DFT results

Measurements on Cs2TeBr6 (Fm-3m) find an optical gap of 2.68 eV (powder, UV-visible absorption). Calculations on vacancy-ordered double perovskite cesium hexabromotellurate with r²SCAN0 yield a calculated band gap of 3.59 eV.
Calculations on ordered Ga0.25Al0.75P0.75Sb0.25 (R3m, rhombohedral) with HISS+SOC yield a calculated band gap of 1.40 eV.
Experiment gives unstrained Ni2Mo3O8 (polar hexagonal A2Mo3O8 (kamiokite type), P63mc) a band gap of 1.7 eV (single crystal, optical transmittance). With DFT (PBEsol), we obtain for Ni2Mo3O8 (P63mc) (+2% biaxial strain in the (0001) plane) (remark: doubtful: this method may have relaxed the cell to another structure than the given one) a calculated band gap of 0.00 eV.
Calculations on ordered Mg0.25Hg0.5Zn0.25Te (P-4m2, tetragonal) (uniaxially strained by +1% along [001]) with DFT (PBEsol) yield a calculated band gap of 0.31 eV.
Calculations on Co3 Ni2 Ru1 (Amm2, orthorhombic) with HSE06 hybrid DFT yield a calculated band gap of 0.00 eV.
With r2SCAN meta-GGA, we obtain for Hf1 N4 Ru1 Ti1 Zr1 (P2/m, monoclinic) (+4.5% biaxial strain parallel to (001), zero out-of-plane strain) a calculated band gap of 0.00 eV.
Calculations on Cd1 Cl6 In1 Ti1 (P312, trigonal) with DFT (PBEsol) yield a calculated band gap of 0.00 eV.
Calculations on Ag1 Sc4 Zr1 (P4/mmm, tetragonal) with optB88-vdW yield a calculated band gap of 0.00 eV.
As measured, AgGaS2 (I-42d) has a band gap of 2.64 eV (300 K, direct, absorption). Calculations on AgGaS2 (P3m1) with HSE06 hybrid DFT yield a calculated band gap of 1.83 eV.
Calculations on W2VCo2Si4 (P3m1) with r2SCAN meta-GGA yield a calculated band gap of 0.00 eV.
Calculations on Cr1 Rb1 S2 (C2/c, monoclinic) (in the RbCrSe2 lattice) with r²SCANh yield a calculated band gap of 1.80 eV.
With HSE12s, we obtain for Nb2BiS6 (C2/m) a calculated band gap of 0.00 eV.
Calculations on an atomically thin sheet of Cl2 Nb1 Se2 (uniaxial strain of -2% in the sheet plane, transverse to the shortest primitive vector) with HSE12 yield a calculated band gap of 2.54 eV.
Calculations on Al6 Ni1 Pt1 Ti4 (Imm2, orthorhombic) (+1% (001) biaxial strain) with r²SCAN+rVV10 yield a calculated band gap of 0.00 eV.
Calculations on Al1 Cu5 Nb2 (Pmmm, orthorhombic) with r2SCAN meta-GGA yield a calculated band gap of 0.00 eV.
With OFR2, we obtain for delta-Sb2Te (uniaxially strained by +1.5% along [11-20]) a calculated band gap of 0.00 eV.
With PBEsol+DMFT, we obtain for Br6 Cs2 K1 V1 (Fm-3m, cubic) a calculated band gap of 0.75 eV.
Calculations on Y4CSn2 (I4/mmm) with r2SCAN meta-GGA yield a calculated band gap of 0.00 eV.
Calculations on C16H8N2 (P-1) (at 1 GPa) with rVV10 yield a calculated band gap of 1.26 eV.
Calculations on IrRu4Ni3 (P2/m) with HSE06 hybrid DFT yield a calculated band gap of 0.00 eV.
Calculations on NbMo2Se4Te2 (P-6m2) (+1.6% uniaxial strain along [11-20], other dimensions held) with r²SCAN+D3(BJ) yield a calculated band gap of 0.00 eV.
With HSE06 hybrid DFT, we obtain for As1 K3 P2 (C2/c, monoclinic) a calculated band gap of 1.18 eV.
With SOGGA11, we obtain for In3 Ni1 Sc4 (P4/mmm, tetragonal) (non-spin-polarized) a calculated band gap of 0.00 eV.
Calculations on Sn2V2SSe7 (P3m1) (on the lattice of Ti2V2SSe7) with r²SCAN+D3(BJ) yield a calculated band gap of 0.00 eV.